Calculations on orthorhombic In6AlGaTe8 (Amm2, #38) with PET-MAD-S 1.6 (machine-learned potential) yield a volume of 32.8 Å³ per atom.
With PET-MAD-S 1.6 (machine-learned potential), we obtain for orthorhombic SnCN2H5Br3 (Amm2, #38) (remark: doubtful: it relaxed to a cell whose proportions differ from the given one's by over 8%) a volume of 18.2 Å³ per atom.
With SevenNet-0 (machine-learned potential), we obtain for monoclinic YSc2Al2N5 (C2/m, #12) a volume of 11.2 Å³ per atom.
With DFT (r2SCAN), we obtain for orthorhombic Sc2Pb4NbBiO12 (Pmm2, #25) a volume of 14.2 Å³ per atom.
With DFT-PBEsol, we obtain for orthorhombic SnPbCr2O8 (Immm, #71) a volume of 11.2 Å³ per atom.
With DFT-PBEsol, we obtain for monoclinic Mg2CdZnS4 (Pm, #6) a volume of 22.2 Å³ per atom.
With DFT (LDA), we obtain for monoclinic Ge2BiSbTe5 (Cm, #8) a volume of 30.1 Å³ per atom.
Calculations on rhombohedral Al2PAs (R3m, #160) with DFT-PBE yield a volume of 22.2 Å³ per atom.
Calculations on tetragonal TiVMnCo (P4mm, #99) with DFT-PBEsol yield a volume of 12.0 Å³ per atom.
With PBE+D3(BJ), we obtain for 2H-WSSe a volume of 18.5 Å³ per atom.
When BiVO4 (Pbcn) is measured, the volume is 13.44 Å³/atom (diffraction). Calculations on tetragonal scheelite BiVO4 with DFT-PBE yield a volume of 13.1 Å³ per atom.
Measurements on Pd2Si (P-62m) find a volume of 13.94 Å³/atom (diffraction). Calculations on Pd2Si (P-62m) with AM05 yield a volume of 13.8 Å³ per atom.
With r²SCAN+D3(BJ), we obtain for Ge2CO2 (I-4m2) a volume of 11.7 Å³ per atom.
With DFT (r2SCAN), we obtain for orthorhombic Cd3SeS2 (Imm2, #44) a volume of 26.5 Å³ per atom.
Experiment gives NiMn (P4/mmm) a volume of 11.89 Å³/atom (diffraction). Calculations on CuAu-I-type NiMn with SevenNet-l3i5 (machine-learned potential) (remark: doubtful) yield a volume of 12.4 Å³ per atom.
With DFT (LDA), we obtain for monoclinic Ga4AlP4As (Cm, #8) a volume of 20.2 Å³ per atom.
With SevenNet-0 (machine-learned potential), we obtain for BaSrTi2O6 (Fm-3m) a volume of 12.7 Å³ per atom.
With DFT-PBEsol, we obtain for monoclinic Sn5Ge11 (Pm, #6) a volume of 26.4 Å³ per atom.
Calculations on tetragonal Cs2PdHgICl5 (I4mm, #107) with DFT-PBE yield a volume of 34.6 Å³ per atom.
Calculations on monoclinic MgCdHgO3 (Cm, #8) with DFT (LDA) yield a volume of 14.6 Å³ per atom.
Calculations on monoclinic BiSb3Te6 (Cm, #8) with PET-OMAD-S+D3(BJ) (machine-learned potential) yield a volume of 30.1 Å³ per atom.
In the lab, MgLa (Pm-3m) shows a volume of 31.05 Å³/atom (diffraction). Calculations on B2 MgLa (Pm-3m) with DFT-PBE yield a volume of 31.1 Å³ per atom.
Calculations on YSi2TaO8 (I-4m2) with MACE-MPA-0 (machine-learned potential) yield a volume of 11.4 Å³ per atom.
Calculations on monoclinic PdIrCo3 (P2/m, #10) with DFT-PBEsol yield a volume of 12.3 Å³ per atom.
Calculations on rhombohedral TaNbFe4Al2 (R-3m, #166) with DFT-PBE yield a volume of 13.0 Å³ per atom.
Experiment gives TiTe2 (P-3m1) a volume of 26.76 Å³/atom (diffraction). Calculations on 1T-TiTe2 (P-3m1) with PBE+D3(BJ) yield a volume of 25.1 Å³ per atom.
With PET-OMat-S+D3(BJ) (machine-learned potential), we obtain for triclinic Cs2Ge2I2ClBr3 (P1, #1) a volume of 37.5 Å³ per atom.
With DFT (LDA), we obtain for tetragonal Ni2SeTe (P4mm, #99) a volume of 17.3 Å³ per atom.
Calculations on cubic Ge7C (P-43m, #215) with DFT-PBE yield a volume of 20.6 Å³ per atom.
Calculations on MnW (Pm-3m) with DFT-PBEsol yield a volume of 13.1 Å³ per atom.
As measured, CsSbF6 (R-3) has a volume of 18.62 Å³/atom (diffraction). Calculations on rhombohedral CsSbF6 (R-3, #148) with revPBE+D3 yield a volume of 19.2 Å³ per atom.
With MACE-MPA-0 (machine-learned potential), we obtain for triclinic ZrHfTi2O8 (P-1, #2) a volume of 11.8 Å³ per atom.